Benchmark for C5H6O4S3 (C2/c)

### Volume
| source | value | notes |
|---|---|---|
| r²SCAN+rVV10 | 11.21 Å³/atom | calculated |
| experiment | 11.83 Å³/atom | 293 K, diffraction |